Calculated properties

| compound | symmetry | method | calculated band gap [eV] | expt. |
|---|---|---|---|---|
| Sr2PbO4-type cadmium stannate | - | HSE06 | 2.10 | - |
| NaLuGe | No. 216 | r²SCAN | 0.90 | - |
| Hf₂TaTc₂Ir | No. 123 | PBEsol | 0.00 | - |
| BeGeN₂ | No. 33 | HSE06 | 5.06 | BeGeN2 (Pmc21): band gap = 4.9 eV (powder, diffuse reflectance) |